Calculated properties

At the r²SCAN level, Ti3Mo5 [P-4m2] shows a N(E) within ~0.2 eV of EF of 1.138 states/eV per atom. At the HSE06+BSE level, InSbO3 [R3m] (at 1.5 GPa) shows a ground-state direct-exciton binding energy of 0.385 eV, a lowest bright exciton energy of 4.710 eV and a real part of the complex refractive index at 589 nm with excitonic effects of 2.197. According to PET-OMAD-S (machine-learned potential), HfNi2Si2 [Fmmm] has a Debye temperature derived from elastic moduli of 393.6 K. According to r²SCAN+SOC, WC-type ZrS [P-6m2] (-2% biaxial strain in the (10-10) plane) has a mean atomic volume of 17.5 Å³ per atom. When unstrained ZrS (P4/nmm) is measured, the volume is 19.88 Å³/atom (diffraction). At the r²SCAN+D3(BJ) level, PdNb2S4Se2 [C2/m] (-0.5% uniaxial strain along [010]) shows a N(E) within ~0.2 eV of EF of 0.159 states/eV per atom, a ΔE vs. the undeformed cell of 0.227 meV/atom and a σ_uniaxial (tensile > 0) of -0.798 GPa. At the HSE06 level, Ga3AlAs3N [Pmm2] shows a mean atomic volume of 19.2 Å³ per atom. According to HSE06, Co2VSi2 [I4/mmm] has a lowest optical phonon frequency at Γ (imaginary shown as negative) of 128.2 1/cm. According to PET-OMAD-S (machine-learned potential), RhAs2 [P21/c] (remark: without LO-TO splitting) has a highest Γ-point phonon frequency of 290 1/cm. According to r²SCAN, Zn2HgAsI3 [Pm] has a conduction-band effective mass of 0.17 m₀. According to AM05, B4P2AsSb [Amm2] has a mean atomic volume of 13.5 Å³ per atom. According to HSE03, EuLaZn3In [P3m1] has a bulk modulus B0 of 40 GPa. According to LDA, BaCu2SnS2Se2 [C2] has a computed minimum direct band gap of 0.868 eV. In the lab, BaCu2SnS2Se2 (P31) shows a band gap of 1.63 eV. According to r²SCAN, AgZn2Al [I-4m2] has a mass per unit volume of 7.141 g/cm^3, an average nearest-neighbor distance of 2.785 angstrom, a lattice parameter a of 3.938 angstrom, a lattice constant c of 7.964 angstrom and an average Ag-site bond length (12 nearest neighbors) of 2.795 angstrom. At the r²SCAN level, Pb2Zn2Se3Te [R3m] shows a mass per unit volume of 5.997 g/cm^3, an average nearest-neighbor distance of 2.662 angstrom, a lattice parameter a of 4.218 angstrom, a lattice constant c of 49.05 angstrom and an average Pb-site bond length (4 nearest neighbors) of 2.968 angstrom. At the HSE06 level, Ta2WC2Si [I4mm] shows a mean atomic volume of 13.3 Å³ per atom. At the WC level, Zn5SnSi [P4/mmm] shows a N(E) within ~0.2 eV of EF of 0.309 states/eV per atom. According to HSE12s, Cr3N [P6322] (-4.5% biaxial strain in the (0001) plane, other dimensions held) has a computed energy gap of 0.00 eV. According to HSE06+BSE, C [Fd-3m] (-0.5% uniaxial strain along [110]) has a real part of the complex refractive index at 589 nm with excitonic effects of 2.518. Experiment gives unstrained C (diamond, Fd-3m) a refractive index of 2.41 (average index). At the SCAN+rVV10 level, PdNiP [P-62m] (on the lattice of FeNiP) shows a N(E) within ~0.2 eV of EF of 0.463 states/eV per atom. According to r²SCAN, Ni3Sn [Pm-3m] (on the lattice of Ni3Ga) has a computed energy gap of 0.00 eV. Experimentally, unstrained Ni3Sn (P63/mmc) has a band gap of 0 eV (metallic, no gap). At the HSE06 level, AgAlS2 [P3m1] (+3.38% shear strain between [0001] and [11-20]) shows a computed minimum direct band gap of 2.937 eV, a ΔE vs. the undeformed cell of 1.442 meV/atom and a shear stress of 0.733 GPa. When unstrained AgAlS2 (chalcopyrite, I-42d) is measured, the band gap is 3.13 eV. According to r²SCAN+rVV10, ZrMoSe2Te2 [P-6m2] has a N(E) within ~0.2 eV of EF of 0.426 states/eV per atom, a stiffness matrix element C11 of 25.58 GPa, a stiffness matrix element C12 of 83.95 GPa, a stiffness matrix element C13 of 11.95 GPa, a stiffness matrix element C33 of 48.42 GPa and a stiffness matrix element C44 of 10.37 GPa. At the HISS level, V7Mo [I4/mmm] shows a computed energy gap of 0.00 eV. At the HSE06 level, Mg2Rh2P [P4/mbm] shows a mean atomic volume of 15.6 Å³ per atom. According to r²SCAN, RbNaGe2H6 [Pm] has a total (electronic + ionic) dielectric constant of 7.9. According to r²SCAN+SOC, HfTa2WC4 [Pmm2] has a heat of formation of -0.60 eV per atom. At the LDA level, LiPS [P21/m] shows a mean atomic volume of 17.6 Å³ per atom. At the GW (G0W0@HSE06) level, K2AlInO4 [P2/m] shows a computed minimum direct band gap of 5.574 eV. According to rVV10, C2BiO3 [C2/m] (-2.4% biaxial strain in the (100) plane) has a mean atomic volume of 13.8 Å³ per atom. According to MACE-MPA-0+D3(BJ) (machine-learned potential), Y2SSeH2 [P-3m1] has a mean atomic volume of 15.7 Å³ per atom. At the HISS level, ZnCdP4 [Pc] shows a computed minimum direct band gap of 2.768 eV. According to r²SCAN, AlBN2 [R3m] (remark: without LO-TO splitting) has a highest Γ-point phonon frequency of 1166 1/cm.